DFT results

formula; symmetry; system; functional; result; experiment
GaAlAsSb; P3m1; -; PBEsol on HSE06 bands with spin–orbit coupling; "hole mobility at 300 K (in the basal plane) 1824 cm²/(V s); hole mobility at 300 K (along c) 310.6 cm²/(V s); hole mobility at 300 K (in the strained plane, on average) 1824 cm²/(V s); hole mobility at 300 K (normal to the strained plane) 310.6 cm²/(V s)"; -
intermetallic Zr4NiCu; Cmmm, No. 65; constrained to the Zr4PdCu lattice; MACE-MPA-0 (machine-learned potential); lowest optical phonon at the zone centre (negative if imaginary) -34.19 cm⁻¹; -
sodium copper zirconium telluride Na2Cu2ZrTe4; C2/m, No. 12; -; GGA-PBEsol; volume 24.8 Å³/atom; -
NaBiHf2O6; R3; +3% uniaxial strain along [11-20]; HSE06+BSE; refractive index at 589 nm with excitons 2.332; -
intermetallic Ti3RePt2; P4/mmm, No. 123; -; DFT-LDA; formation energy -0.77 eV/atom; -
SrPbF6; Fm-3m; -; GGA-PBEsol; volume 22.3 Å³/atom; SrPbF6 (P42/mmc): volume 15.20 Å³/atom (diffraction)
CoAgTe4; P2/m; at 0.5 GPa; HISS; computed band gap 0.00 eV; -
palladium silver selenide Pd5AgSe; P4/mmm, No. 123; -; PET-OMat-S (machine-learned potential); volume 16.6 Å³/atom; -